{"compound": "tetragonal SrPtMnGe2 (strontium platinum manganese germanide)", "space_group": "I-4m2", "method": "PBEsol", "mass density [g/cm^3]": 8.454, "average nearest-neighbor distance ⟨d_NN⟩ [Å]": 2.648, "unit-cell parameter a [Å]": 4.229, "c-axis lattice parameter [Å]": 10.61, "⟨d⟩ from the Pt site to its 4 NNs [Å]": 2.492}
{"compound": "tetragonal Ca-Ag-Ga compound Ca3Ag2Ga", "space_group": "P4/mmm", "system": "(100) biaxial strain, ε = +2%", "method": "PBEsol", "density of states N(E) averaged over approximately E_F ± 0.2 eV [states/eV per atom]": 0.614, "total energy per atom referenced to zero strain [meV atom⁻¹]": 5.094, "mean biaxial stress (tension positive) [GPa]": 1.648}
{"compound": "monoclinic ordered Mg0.2Cd0.4Hg0.4Se", "space_group": "C2/m", "method": "PET-OMAD-S (machine-learned potential)", "remark": "without LO-TO splitting", "highest optical phonon frequency at Γ [cm⁻¹]": 204}
{"compound": "orthorhombic CTe2", "space_group": "Cmce", "system": "under 3 GPa pressure", "method": "r2SCAN+D3(BJ)", "volume [Å^3/atom]": 27}
{"compound": "monoclinic ordered TlBr0.8I0.2", "space_group": "C2/m", "method": "PBEsol", "formation energy from the elements [eV/atom]": -0.9}
{"compound": "hexagonal Pd-Cu-In compound PdCuIn2", "space_group": "P-6m2", "method": "HSE06", "calculated band gap [eV]": 0.0}
{"compound": "C14H24Ge2", "space_group": "C2/m", "method": "M05-2X", "calculated band gap [eV]": 8.4}
{"compound": "hexagonal WTi2Se6 (tungsten titanium selenide)", "space_group": "P-6m2", "method": "r2SCAN+rVV10", "formation energy from the elements [eV/atom]": -1.0}
{"compound": "SrIr2In9", "space_group": "P6/mmm", "system": "+1.2% biaxial strain in the (11-20) plane", "method": "MACE-MPA-0 (machine-learned potential)", "total energy per atom referenced to zero strain [meV atom⁻¹]": 1.103, "mean biaxial stress (tension positive) [GPa]": 0.580}
{"compound": "monoclinic CGeSi4Sn2", "space_group": "Pm", "system": "[001]–[010] shear strain: +1.12%", "method": "PBEsol", "density of states N(E) averaged over approximately E_F ± 0.2 eV [states/eV per atom]": 0.132, "total energy per atom referenced to zero strain [meV atom⁻¹]": 0.367, "tangential stress [GPa]": 0.523}
{"compound": "cubic W-Ir compound W3Ir", "space_group": "Pm-3n", "system": "in the V3Ir lattice", "method": "PBEsol", "density of states N(E) averaged over approximately E_F ± 0.2 eV [states/eV per atom]": 0.759}
{"compound": "monoclinic Sr2YVO6 (strontium yttrium vanadium oxide)", "space_group": "P2_1/c", "system": "under 8 GPa pressure", "method": "r2SCAN", "remark": "doubtful", "electron effective mass m* [m₀]": 1.04}
{"compound": "triclinic C8H7BrO2Ru", "space_group": "P-1", "system": "under 2 GPa pressure", "method": "HSE06+D3(BJ)", "volume [Å^3/atom]": 10, "observed": "C8H7BrO2Ru (P-1) at ambient pressure: volume 12.71 Å³/atom (298 K, diffraction)"}
{"compound": "Cu2CdSnTe4", "space_group": "Aem2", "method": "HSE06", "volume [Å^3/atom]": 31}
{"compound": "monoclinic Ag2CdSSnTe3", "space_group": "Cc", "method": "PET-OMAD-S (machine-learned potential)", "K_0 [GPa]": 43}
{"compound": "hexagonal CNa2O3", "space_group": "P6_3/mmc", "system": "-1.5% biaxial strain in (0001), no Poisson relaxation", "method": "evGW@r2SCAN", "calculated min. direct gap [eV]": 7.272}